First-principles data

According to DFT-PBEsol, Cr3C2 in Cmcm has a volume of 8.7 Å³/atom. Experiment gives Cr3C2 (Pnma) a volume of 9.02 Å³/atom (diffraction).

At the DFT-r2SCAN level, ordered In0.5Al0.5S in Cm shows a volume of 24.8 Å³/atom.

According to SCAN+rVV10, MgPtSn in F-43m has a volume of 20.1 Å³/atom.

According to PET-OMat-S (machine-learned potential), Mn3Cr5Fe3Si5 in R3m (-1.5% biaxial strain in the (0001) plane) has a volume of 11.2 Å³/atom.

According to DFT-PBEsol, Ag12InSn2 in I4/m has a volume of 17.7 Å³/atom.

According to rVV10, FeNi3 in P4/mmm (remark: not the ground state) has a volume of 11.3 Å³/atom. Experimentally, FeNi3 (Pm-3m) has a volume of 11.14 Å³/atom (diffraction).

According to DFT-PBEsol, HfTi3C3Si in R3m (-0.5% [0001] uniaxial strain) has a volume of 12.0 Å³/atom.

At the DFT-HSE06 level, Ba6SSe3Te2 in C2/m (-0.8% biaxial strain in the (100) plane) shows a volume of 37.7 Å³/atom.

According to SCAN0, BeMg2Se2Te in P3m1 has a volume of 24.7 Å³/atom.

According to r2SCAN+D3(BJ), NbVBr6 in P-31m has a volume of 28.7 Å³/atom.

At the DFT-r2SCAN level, Mo2S3 in P2_1/m (+0.75% (001) biaxial strain) shows a volume of 16.8 Å³/atom. As measured, unstrained Mo2S3 (P21/m) has a volume of 16.48 Å³/atom (diffraction).

At the DFT-PBEsol level, K2NiF4-type Ca2GeO4 (-0.75% (100) biaxial strain) shows a volume of 11.5 Å³/atom. In the lab, unstrained Ca2GeO4 (Pnma) shows a volume of 14.46 Å³/atom (295 K, diffraction).

According to SCAN, CsZn2I5 in C2 has a volume of 41.9 Å³/atom.

According to DFT-r2SCAN, Mo10B4AsP in I422 (-1% [100] uniaxial strain) has a volume of 12.5 Å³/atom.

At the DFT-r2SCAN level, BaNi4O8 in R-3m shows a volume of 13.6 Å³/atom.

According to DFT (LDA), ordered Sc0.75In0.25N in Pm-3m has a volume of 11.3 Å³/atom.

At the SOGGA level, Ca3SiO in Imma (+1% [010] uniaxial strain) shows a volume of 20.4 Å³/atom. In experiments on unstrained Ca3SiO (Pnma), the volume is 20.98 Å³/atom (diffraction).

At the DFT-PBEsol level, Pt2CoAl3 in P4/mmm shows a volume of 13.3 Å³/atom.

According to SevenNet-l3i5 (machine-learned potential), NiCu5 in P2/m has a volume of 11.6 Å³/atom.

According to GAM, Ta7In in Cmmm (external pressure of 3 GPa) has a volume of 18.4 Å³/atom.

According to BEEF-vdW, Pd3Se4 in Fd-3m has a volume of 22.1 Å³/atom.

According to DFT (LDA), PtGe in P6_3/mmc has a volume of 16.5 Å³/atom. As measured, PtGe (Pnma) has a volume of 16.08 Å³/atom (diffraction).

According to rev-vdW-DF2, AlGaSe2Te in R3m has a volume of 25.3 Å³/atom.

At the GAM level, K5PtAgO2 in P4/mmm shows a volume of 31.1 Å³/atom.